DFT results

BaTa2O6 [C2/m, No. 12] | DD-r²SCANH | computed Eg: 6.84 eV; vs experiment: BaTa2O6 (orthorhombic): band gap = 4.1 eV
Sn2PbSi5 [P-42m, No. 111], [001] axis strained uniaxially by -0.75% | r²SCAN+SOC | volume: 25.6 Å3/atom
Ni5Cu [P4/mmm, No. 123] | PET-OMat-S (machine-learned potential) | softest optical mode frequency at q = 0 (negative if unstable): 105.1 cm-1
emplectite CuBiS2, [001] axis strained uniaxially by -1.6% | r2SCAN meta-GGA | cell parameter a: 6.249 Å | lattice parameter b: 3.938 Å | length of lattice vector c: 14.23 Å | calculated density: 6.387 g cm⁻³ | average nearest-neighbour interatomic distance: 2.366 Å | shortest bond length from Bi to its first coordination sphere: 2.570 Å; vs experiment: CuBiS2 (Pnma): a = 6.141, b = 3.919, c = 14.524 Å (powder X-ray diffraction with Si standard, on the paper's own axes); unstrained CuBiS2 (emplectite, Pnma): density = 6.38 g/cm³ (298 K, specific gravity)